Computed values

NbVN₂ (P6̄m2) by PBE -> unit-cell parameter a 2.866 Å, unit cell dimension c 5.532 Å, density 7.250 g/cc, mean nearest-neighbour distance 2.131 Å, shortest interatomic contact 2.105 Å
ordered BiSbSe₁.₅Te₁.₅ (P1̄) by PBEsol -> unit-cell parameter a 4.196 Å, unit cell dimension b 7.244 Å, unit cell dimension c 10.22 Å
ordered In₀.₂₅Ga₀.₇₅Se₀.₇₅S₀.₂₅ (P3m1), Zn substituting for Ga (next to 1 In and 3 Se), on 1 of 12 sublattice sites by PBE+D3(BJ) -> unit-cell parameter a 3.813 Å, unit cell dimension c 15.59 Å, avg. dopant–NN distance (4 neighbors) 2.483 Å, volumetric strain based on volume per atom -1.395 %
ordered Mg₀.₄Zn₀.₆O (Cm), Al substituting for Zn (site 3 of 3), on 1 of 9 sublattice sites by PBEsol -> unit-cell parameter a 10.73 Å, unit cell dimension b 3.240 Å, unit cell dimension c 7.875 Å, avg. dopant–NN distance (4 neighbors) 1.802 Å, volumetric strain based on volume per atom 0.051 %
Sn₃TiS₄Se₄ (P3m1), Zr substituting for Sn (site 3 of 3), on 1 of 12 sublattice sites by PBE+D3(BJ) -> unit-cell parameter a 3.691 Å, unit cell dimension c 23.45 Å, avg. dopant–NN distance (6 neighbors) 2.642 Å, volumetric strain based on volume per atom 0.121 %
nevskite (BiSe), Sb substituting for Bi (site 2 of 3), 16.7% Sb doping by PBE+D3(BJ) -> unit-cell parameter a 4.194 Å, unit cell dimension c 22.52 Å, avg. dopant–NN distance (6 neighbors) 2.918 Å, volumetric strain based on volume per atom -1.351 %
Ca₃Ag₃AsP₂ (P3) by PBEsol -> unit-cell parameter a 6.993 Å, unit cell dimension c 4.180 Å
Li₃Al₂ (R3̄m) by PBEsol -> unit-cell parameter a 4.445 Å, unit cell dimension c 14.09 Å, density 1.546 g/cc, mean nearest-neighbour distance 2.725 Å, shortest interatomic contact 2.707 Å; vs measured: a = 4.482, c = 14.18 Å (powder X-ray diffraction)
Cu2O (Cmme), N substituting for O, under +2.4% of biaxial strain in the (110) plane, 12.5% N by PBE (remark: doubtful) -> unit-cell parameter a 5.797 Å
ordered Sn₀.₅Si₁.₅GeC (P3m1), Sb substituting for Sn, on 1 of 4 sublattice sites by r²SCAN -> unit-cell parameter a 3.624 Å, unit cell dimension c 12.01 Å, avg. dopant–NN distance (3 neighbors) 2.216 Å, volumetric strain based on volume per atom 0.670 %
Fe2Co5, (100) film, about 8 Å thick ({310} on the underlying cubic axes) by PBE -> unit-cell parameter a 3.532 Å, unit cell dimension b 5.638 Å, mean nearest-neighbour distance 2.417 Å, thickness between the outermost atoms 6.940 Å
ordered InTe₀.₁₂₅Se₀.₁₂₅S₀.₇₅ (Cm) by PBE -> unit-cell parameter a 10.05 Å, unit cell dimension b 8.167 Å, unit cell dimension c 11.86 Å, conventional-cell β 113.9 °
Hf₂TiS₃Se₃ (P3m1), As substituting for S (site 3 of 3), 16.7% As doping by PBE+D3(BJ) -> unit-cell parameter a 3.590 Å, unit cell dimension c 17.50 Å, avg. dopant–NN distance (3 neighbors) 2.576 Å, volumetric strain based on volume per atom 0.086 %
Cr₃TaCN₃ (P3m1), B substituting for C, on 1 of 4 sublattice sites by PBEsol -> unit-cell parameter a 2.763 Å, unit cell dimension c 10.62 Å, avg. dopant–NN distance (6 neighbors) 2.172 Å, volumetric strain based on volume per atom 0.572 %
ordered In₀.₆Al₀.₄P₀.₆As₀.₄ (Cm) by r²SCAN -> unit-cell parameter a 13.60 Å, unit cell dimension b 4.103 Å, unit cell dimension c 10.05 Å, conventional-cell β 119.4 °
SbGaSe₂Te (R3m) by PBE+D3(BJ) -> unit-cell parameter a 3.934 Å, unit cell dimension c 28.12 Å, density 6.306 g/cc, mean nearest-neighbour distance 2.762 Å, mean layer spacing 9.375 Å
SbNbS₄ (P6̄m2), Hf substituting for Nb, on 1 of 4 sublattice sites by PBE+D3(BJ) -> unit-cell parameter a 3.435 Å, unit cell dimension c 12.05 Å, avg. dopant–NN distance (6 neighbors) 2.553 Å, volumetric strain based on volume per atom 1.808 %
ordered Sn₀.₅Ge₀.₅ (Fmmm) by PBE -> unit-cell parameter a 5.481 Å, unit cell dimension b 6.097 Å, unit cell dimension c 11.48 Å, density 6.623 g/cc, mean nearest-neighbour distance 2.727 Å, shortest interatomic contact 2.600 Å
In5PAs4 (I-4), Te substituting for As, 25% Te by PBEsol -> unit-cell parameter a 9.806 Å, unit cell dimension c 6.209 Å, avg. dopant–NN distance (4 neighbors) 2.909 Å, volumetric strain based on volume per atom 8.125 %
VTaNbC₃ (P3m1) by LDA -> unit-cell parameter a 3.071 Å, unit cell dimension c 7.438 Å
YSc₇N₈ (R3̄m), O substituting for N (site 4 of 4), 4.17% O doping by PBE -> unit-cell parameter a 3.228 Å, unit cell dimension c 63.25 Å, avg. dopant–NN distance (6 neighbors) 2.360 Å, volumetric strain based on volume per atom -0.253 %
HfAl3 (C2/m), Mo substituting for Hf, 1 in 8 by PBEsol -> unit-cell parameter a 5.580 Å, unit cell dimension b 5.579 Å, unit cell dimension c 8.942 Å, avg. dopant–NN distance (12 neighbors) 2.828 Å, volumetric strain based on volume per atom -1.534 %
AgBiCl₄, two-dimensional (2D) nanosheet by PBEsol -> unit-cell parameter a 3.974 Å, mean nearest-neighbour distance 2.691 Å, thickness between the outermost atoms 3.215 Å, Ag–neighbour distance averaged over the 6 closest atoms 2.769 Å
WSeTe (P-6m2), In substituting for W (next to 6 Se), 1 in 8 by rev-vdW-DF2 -> unit-cell parameter a 3.506 Å, unit cell dimension c 13.38 Å, avg. dopant–NN distance (6 neighbors) 2.729 Å, volumetric strain based on volume per atom 3.572 %